crystal  symmetry  system  theory  volume per atom [Å³/atom]  expt.
K3BF6  Fm-3m  -  r2SCAN+rVV10  13.5  -
Hf2Ni2Sn  P4/mbm  -  r2SCAN  16.7  -
YAlCl6  Cc, #9  -  r2SCAN+rVV10  33.5  -
MnIF7  C2/m  -  r2SCAN  14.9  -
Tl2PtSnS4  I4/mcm, #140  -  r2SCAN+rVV10  24.6  -
MgNi2Sb  Fm-3m, #225  -  r2SCAN+rVV10  14.1  volume 13.84 Å³/atom (diffraction)
FeTa3O6  P63/mcm, #193  -  PBE  12.0  -
Rb2PtAs2  Cmmm  -  PBE  31.6  -
Cs4Fe2O5  C2, #5  -  r2SCAN+rVV10  21.7  -
TmAuSi  P63/mmc, #194  -  PBE  20.2  -
CaThF6  Cmmm, #65  -  PBEsol  12.5  -
RbMnO2  P21/m, #11  -  r2SCAN+U+rVV10  15.3  -
V3Pt  Fm-3m, #225  -  PBE  13.9  V3Pt (Pm-3n): volume 13.89 Å³/atom (diffraction)
AcGe  Cmcm  -  r2SCAN  30.2  -
HfCuGe2  P4/nmm  -  r2SCAN  16.1  -
K2Cu2TiS4  P42/mcm  -  r2SCAN+rVV10  21.4  -
BiOF  Pnma, #62  -  r2SCAN+rVV10  14.2  BiOF (P4/nmm): volume 14.66 Å³/atom (diffraction)
CsCu2F6  I41/amd, #141  -  r2SCAN  14.8  -
MgCoNiGa  F-43m, #216  -  r2SCAN  12.6  -
Ba2FeRuO6  Fm-3m, #225  -  r2SCAN  12.9  -
BaLaTiMoO6  Pc, #7  -  r2SCAN  12.9  -
ErMoAl4Ge2  R-3m, #166  -  r2SCAN  19.3  -
CuSe3Br  Pmna  -  HSEsol  24.8  volume 24.80 Å³/atom (diffraction)
KCrSn2O6  P2/m  -  r2SCAN+U  15.6  -
CuGaBr4  P-42c, #112  -  PBE  32.1  -
LiCaYF6  P3, #143  -  r2SCAN  11.4  -
CsRb2F6  P-3m1, #164  -  PBE0  25.8  -
ReOs2B  P3m1, #156  spin polarization neglected  r2SCAN  12.3  -
OsO2  P21/c, #14  -  r2SCAN  10.5  OsO2 (P42/mnm): volume 10.75 Å³/atom (diffraction)
Cu2ZnSiS4  Pmn21  -  r2SCANh  18.0  volume 18.26 Å³/atom (296 K, diffraction)
TlNiCoS2  I-4m2, #119  -  r2SCAN  18.5  -
RbCaI3  Pnma, #62  -  PBE  44.1  -